| Crystal | Symmetry | System | Theory | Remark | Result | observed |
|---|---|---|---|---|---|---|
| LiSbTe₂ | P4mm | - | B3LYP | - | volume per atom 31.9 Å^3/atom | - |
| KRhS₂ | P3̄m1 | - | HLE17 | - | computed VBM–CBM gap 1.53 eV | - |
| ScPtCuIn | F4̄3m | - | LDA | - | volume per atom 16.1 Å^3/atom | - |
| WO₃ (tungstia) | Pbcn | [100] axis strained uniaxially by -1% | HSE06 | - | volume per atom 13.9 Å^3/atom | unstrained WO3 (P21/c): volume = 13.24 Å³/atom (diffraction) |
| K2Pt3Se4 | Fmmm | - | r2SCAN | - | volume per atom 26.4 Å^3/atom | - |
| BaCaZnBi₂ | Cmc2₁ | biaxial ε∥ = +1%, (001) plane | r2SCAN | - | frequency of the lowest Γ-point optical mode (negative values denote imaginary frequencies) 42.25 cm^-1 | - |
| NbCu4 | I4/m | - | LDA | - | formation energy from the elements 0.12 eV per atom | - |
| LaCo2Ga2B | P4/mmm | - | PET-OMat-S (machine-learned potential) | - | volume per atom 15.3 Å^3/atom | - |
| Mn2RuSi | F-43m | - | PBEsol | doubtful | frequency of the lowest Γ-point optical mode (negative values denote imaginary frequencies) 263.5 cm^-1 | - |
| BaSrPb₂O₆ | I4̄2m | - | LDA | - | highest Gamma-point phonon wavenumber of the calculated cell 619.5 cm^-1 | - |
| CoMoN2 | P63/mmc | on the lattice of CdMoN2 | PBEsol | - | net magnetic moment μ 0.72 μB per atom | - |
| In₂PBi | I4̄2d | - | PBEsol | - | volume per atom 30.9 Å^3/atom | - |
| metacinnabar (mercury(II) sulfide) | - | - | revPBE0 | - | computed VBM–CBM gap 1.14 eV | HgS (F-43m): optical gap = 0.54 eV (film, absorption edge from transmission and reflection) |
| Ti4AlGe | I422 | - | PBEsol | - | density of electronic states g(E) within roughly 0.2 eV on either side of the Fermi level 0.809 states/eV per atom; Hill shear modulus 69.25 GPa; polycrystalline Young's modulus (Hill) 175.7 GPa; stiffness matrix element C11 175.4 GPa; stiffness matrix element C12 108.0 GPa; stiffness matrix element C13 79.27 GPa | - |
| Mn₂SnTe₄ | Cmmm | - | PBEsol | not the ground state | bulk modulus B 45 GPa | - |
| Rh₂CuAl₃ | P4/mmm | - | rMS-RPBEl | doubtful: it includes the strain energy of another functional's geometry | formation energy from the elements -0.87 eV per atom | - |
| Ag₅Si | P6̄2m | - | SevenNet-l3i5 (machine-learned potential) | - | volume per atom 17.5 Å^3/atom | - |
| CdInGaSe₂Te₂ | C2 | - | SCAN0 | - | volume per atom 30.8 Å^3/atom | - |
| FrRbTiCl₆ | F4̄3m | - | r2SCAN+D3(BJ)-ATM | - | formation energy from the elements -2.17 eV per atom | - |
| ZrTiSe₅S | Pm | - | r2SCAN+D3(BJ) | - | average distance between each S atom and its closest neighbour 2.184 Å; average distance between each Se atom and its closest neighbour 2.444 Å | - |
| NaLa2RuO6 | C2/m | - | PBEsol | not the ground state | net magnetic moment μ 0.30 μB per atom | - |
| NbRhNi₄ | F4̄3m | - | r2SCAN+rVV10 | - | formation energy from the elements -0.25 eV per atom | - |
| MgGa₂Se₃Te | P1 | [010] axis strained uniaxially by -0.75% | DD-RSH-CAM | - | computed minimum vertical band gap 2.914 eV | - |
| Cs₂Hg₃Ti₂S₈ | P1̄ | - | r2SCAN | without LO-TO splitting | ω_max(Γ) 442 cm^-1 | - |